Compound	Space group	Method	Result	measured
ordered Sn₀.₅Ge₀.₄Si₀.₁	#8	PET-OMat-S (machine-learned potential)	Voigt–Reuss–Hill shear modulus 28.69 GPa; Young's modulus E in the Hill approximation 71.06 GPa; isotropic Poisson ratio (VRH) 0.238; empirical Vickers hardness estimate 4.333 GPa; vL (polycrystal) 4.024 km/s; transverse sound velocity vt of the polycrystalline aggregate 2.358 km/s	-
FeCo₂Ni₄Cu	#25	MACE-MPA-0 (machine-learned potential)	Voigt–Reuss–Hill shear modulus 93.64 GPa; Young's modulus E in the Hill approximation 241.6 GPa; isotropic Poisson ratio (VRH) 0.290; vL (polycrystal) 6.022 km/s; transverse sound velocity vt of the polycrystalline aggregate 3.275 km/s; θD from the mean sound velocity 485.8 K	-
α-Ti	-	MEAM (force field)	Voigt–Reuss–Hill shear modulus 41.39 GPa; Young's modulus E in the Hill approximation 110.4 GPa; total-energy difference E − E_P6/mmm -60.98 meV atom⁻¹; isotropic Poisson ratio (VRH) 0.334; vL (polycrystal) 6.017 km/s; transverse sound velocity vt of the polycrystalline aggregate 3.006 km/s	shear modulus = 43.8 GPa (293 K, isotropic aggregate), Young's modulus = 116 GPa (hcp), Poisson's ratio = 0.34 (>99% purity), longitudinal speed of sound = 6070 m/s (298 K), transverse speed of sound = 3.125 km/s (polycrystal, 295 K)
Hf₂Sn₂S₇Se	#8	SevenNet-l3i5 (machine-learned potential)	Voigt–Reuss–Hill shear modulus 19.68 GPa; Young's modulus E in the Hill approximation 49.86 GPa; isotropic Poisson ratio (VRH) 0.267; vL (polycrystal) 3.489 km/s; transverse sound velocity vt of the polycrystalline aggregate 1.968 km/s; θD from the mean sound velocity 224.6 K	-
Nb₈Ni₂GaSi	#89	PET-OMat-S (machine-learned potential)	Voigt–Reuss–Hill shear modulus 79.26 GPa; Young's modulus E in the Hill approximation 206.9 GPa; second-order elastic constant C11 266.6 GPa; second-order elastic constant C12 133.1 GPa; second-order elastic constant C13 130.4 GPa; second-order elastic constant C33 269.8 GPa	-
Ir₂Pt₂GeSi	#156	PET-OMat-S (machine-learned potential)	Voigt–Reuss–Hill shear modulus 59.69 GPa; Young's modulus E in the Hill approximation 161.8 GPa; second-order elastic constant C11 305.6 GPa; second-order elastic constant C12 179.5 GPa; second-order elastic constant C13 161.4 GPa; second-order elastic constant C33 176.8 GPa	-
NaCl-type LaP	-	r2SCAN	Voigt–Reuss–Hill shear modulus 48.02 GPa; Young's modulus E in the Hill approximation 119.1 GPa; second-order elastic constant C11 169.4 GPa; second-order elastic constant C12 30.02 GPa; second-order elastic constant C44 37.29 GPa; isotropic Poisson ratio (VRH) 0.240	-
C40 CrSi2	P6222	r2SCAN	Voigt–Reuss–Hill shear modulus 176.7 GPa; Young's modulus E in the Hill approximation 418.1 GPa; second-order elastic constant C11 455.2 GPa; second-order elastic constant C12 74.91 GPa; second-order elastic constant C13 115.4 GPa	shear modulus = 147 GPa, Young's modulus = 347 GPa, C11 = 372.2 GPa (single crystal), C12 = 45.3 GPa (single crystal), C13 = 82.6 GPa (single crystal)